DFT results

Ag₂HCl (R3̄m)
functional: r²SCAN
computed minimum direct band gap: 0.707 eV

wurtzite BP (P63mc), at 7.5 GPa
functional: DFT-LDA
a-axis length: 3.118 Å
c-axis length: 5.177 Å
crystallographic density D_x: 3.183 g/cm3
mean nearest-neighbour (NN) spacing: 1.915 Å
shortest P nearest-neighbour distance: 1.915 Å
distance from phosphorus to the furthest atom in its first coordination sphere: 1.935 Å
experiment: BP (sphalerite, F-43m) at ambient pressure: density = 2.9 g/cm³ (low-temperature form)

ScTaB₂ (Pmn2₁), [010] axis strained uniaxially by -1.5%
functional: AM05
density of states within about 0.2 eV of the Fermi energy: 0.510 states/eV per atom

MgPbSSe (P3m1)
functional: DFT-LDA
wavenumber of the lowest-lying optical phonon at the Brillouin zone centre (negative if imaginary): 24.39 cm-1

zinc-blende CdSe (F4̄3m), [110] axis strained uniaxially by -0.5%
functional: DFT-LDA
energy difference ΔE with respect to the unstrained lattice: 0.116 meV/atom
σ_uniaxial (tensile > 0): -0.212 GPa

CsRbSnBr₆ (F4̄3m)
functional: r²SCAN+D3(BJ)
m_e*: 0.36 m_0

NbMoN₂ (P6̄m2)
functional: DFT-LDA
remark: doubtful: it includes the strain energy of another functional's geometry
formation enthalpy: -1.04 eV atom⁻¹

MoNiSi₄ (R3̄m)
functional: MACE-MPA-0 (machine-learned potential)
remark: doubtful: it relaxed to a cell whose proportions differ from the given one's by over 8%
G_VRH: 67.78 GPa
Young's modulus (Voigt–Reuss–Hill average): 177.2 GPa
elastic modulus C11: 203.3 GPa
elastic modulus C12: 134.7 GPa
elastic modulus C13: 97.36 GPa
elastic modulus C33: 327.3 GPa

SiO₂ (I4/mmm)
functional: PET-OMat-S (machine-learned potential)
mean atomic volume: 17.8 Å3/atom
experiment: SiO2 (P3221): volume = 12.56 Å³/atom (diffraction)

Ru (Fm-3m)
functional: LDA (VWN)
density of states within about 0.2 eV of the Fermi energy: 1.045 states/eV per atom
avg. Fermi velocity v_F: 6.985 10⁵ m/s

Co₃RuGeSi₃ (R3)
functional: PW91
remark: doubtful: it includes the strain energy of another functional's geometry
formation enthalpy: -0.42 eV atom⁻¹

tetragonal BaNi₂As₂ (I4/mmm), external pressure of 1.5 GPa
functional: RPBE
density of states within about 0.2 eV of the Fermi energy: 0.771 states/eV per atom

MgAg₂SnSe₄ (C2/m)
functional: GGA-PBE
computed bandgap energy: 0.00 eV

rock-salt TiN, biaxially strained by -1.5% in the (001) plane
functional: GFN1-xTB (tight binding)
mean atomic volume: 9.0 Å3/atom
experiment: unstrained TiN (Fm-3m): volume = 9.51 Å³/atom (diffraction)

zinc-blende Si₀.₅Ge₀.₅ (F4̄3m), external pressure of 4 GPa
functional: Tersoff (force field)
mean atomic volume: 20.4 Å3/atom

HfTi2TaO8 (Imm2)
functional: r²SCAN
magnetic moment per atom: 0.08 μ_B/atom